First-principles data

yttrium cobalt beryllium silicide (Y2Co2BeSi) [C2/m]
functional: DFT-r2SCAN
net magnetization: 0.00 μB/atom

Mg5Sn3Si2P10 [I-4]
functional: r2SCAN+rVV10
mean atomic volume: 23.1 A^3/atom

Ca4SiTe2 [I-42d]
functional: r2SCANh
calculated minimum direct band gap: 1.90 eV
bandgap calculated with spin–orbit coupling (SOC): 1.73 eV
density ρ: 3.60 g/cc
energy relative to competing phases: 62 meV per atom

scandium iron silicide (ScFe2Si2) [I4/mmm]
functional: DFT-r2SCAN
calculated band gap Eg: 0.00 eV

Mo-Ga-Al compound MoGaAl [Cmcm], (010) facet
functional: DFT-r2SCAN
remark: on (010), next to Mo
r²SCAN barrier height ΔE‡ for dissociating adsorbed H2: 0.08 eV
H2 dissociation TS energy (r2SCAN): -0.58 eV
dissociative chemisorption energy of H2 with fragments on neighbouring sites at the r²SCAN level: -0.72 eV

modderite (CoAs), (210) facet
functional: DFT-r2SCAN
surface energy γ: 1.05 J/m^2

Cu3Zn2TaO6 [C2/m]
functional: DFT-r2SCAN
density ρ: 6.92 g/cc
energy relative to competing phases: 62 meV per atom
E_coh per atom: 4.87 eV/atom

α-Mg3Sb2
functional: DFT-r2SCAN
net magnetization: 0.00 μB/atom

sodium barium bismuth telluride (NaBa7Bi3Te3) [R3]
functional: r2SCAN+rVV10
shear modulus of elasticity: 16 GPa
tensile modulus: 40 GPa

beryllium cobalt oxide (BeCo35O36) [Pm]
functional: r2SCAN+U
net magnetization: 0.00 μB/atom

zirconium titanium tin oxide (Zr3TiSn4O12) [R-3]
functional: DFT-r2SCAN
shear modulus of elasticity: 20 GPa
tensile modulus: 50 GPa

LiRuO3 [C2/m]
functional: DFT-r2SCAN
mean atomic volume: 11.0 A^3/atom

Sr7Pt7ScGaF48 [P1]
functional: DFT-r2SCAN
mean atomic volume: 15.1 A^3/atom

thallium titanium oxide (Tl6Ti2O7) [R-3]
functional: r2SCAN+rVV10
hydrogenic acceptor ionization energy EA: 82.4 meV
orbit radius of an acceptor-bound hole in the hydrogenic model: 4.2 angstrom
hydrogenic donor binding energy: 29.7 meV
aB* of a hydrogen-like donor: 11.1 angstrom
static permittivity εs in the screened Coulomb potential of a point charge: 21.8

SrLaAlGeO6 [R3]
functional: DFT-HSE06
calculated band gap Eg: 5.25 eV

BiO2 [P2/c]
functional: DFT-r2SCAN
compression modulus: 99 GPa

La2Lu3YMoSb2 [Amm2]
functional: DFT-r2SCAN
remark: the magnetic order is undecided
largest atomic magnetic moment: 0.19 Bohr magnetons
magnetization: 0.00 T
absolute spin polarisation at the Fermi level: 0.00 %
min(E_non-FM) − EFM: -2 meV per magnetic atom

Gd2YMg2Si3O11N [I-4]
functional: DFT-HSE06
calculated band gap Eg: 3.68 eV

Cu(N2)(AsF6) [P2_12_12_1]
functional: DFT-r2SCAN
ΔHf: -1.65 eV/atom

CsY12Bi9Te6 [P-31m]
functional: r2SCAN+rVV10
density ρ: 6.20 g/cc
energy relative to competing phases: 66 meV per atom
E_coh per atom: 4.50 eV/atom
Fermi-level density of states: 0.15 per eV per atom

Ti7Ta2O7N2 [Amm2], (011) facet
functional: DFT-r2SCAN
surface energy γ: 2.37 J/m^2

Ti7C6N [R-3], (3-2-12) facet, slab: large
functional: DFT-r2SCAN
energy of hydrogen adsorption with the regularized-restored SCAN (r²SCAN) functional: -0.38 eV

gallium tantalum fluoride (GaTaF6) [P2/c]
functional: r2SCAN+rVV10
density ρ: 5.03 g/cc
energy relative to competing phases: 34 meV per atom
E_coh per atom: 5.16 eV/atom

palladium sulfide (Pd5S) [I4/m]
functional: DFT-r2SCAN
compression modulus: 147 GPa

RbK2Tl2In2I7 [I4/mmm]
functional: DFT-HSE06
calculated minimum direct band gap: 2.59 eV
bandgap calculated with spin–orbit coupling (SOC): 2.30 eV
density ρ: 4.40 g/cc
energy relative to competing phases: 7 meV per atom

magnesium fluoride (MgF2) [I4_1/amd]
functional: DFT-PBEsol
mean atomic volume: 12.2 A^3/atom
measured: MgF2 (P42/mnm): volume = 10.88 Å³/atom (diffraction)

zirconium silver mercury antimonide (Zr15Ag2Hg2Sb) [R-3c], (10-17) facet
functional: r2SCAN+rVV10
surface energy γ: 2.08 J/m^2

LiTa3O8 [P21/c]
functional: DFT-HSE06
mean atomic volume: 11.5 A^3/atom
measured: LiTa3O8 (C2/c): volume = 11.41 Å³/atom (diffraction)

Li8SrPb3Ge4S16 [I-4m2]
functional: HSE06 with spin-orbit coupling
HSE06 energy gap without minus with spin-orbit interaction: 0.78 eV

nickel oxide (Ni5O8) [P3_121]
functional: r2SCAN+U
density ρ: 5.68 g/cc
energy relative to competing phases: 95 meV per atom

aluminum iridium telluride (Al3IrTe6) [P-31c], (20-21) facet
functional: r2SCAN+rVV10
surface energy γ: 0.40 J/m^2

Sr4YCuFe3O11 [I4mm]
functional: DFT-HSE06
calculated band gap Eg: 2.44 eV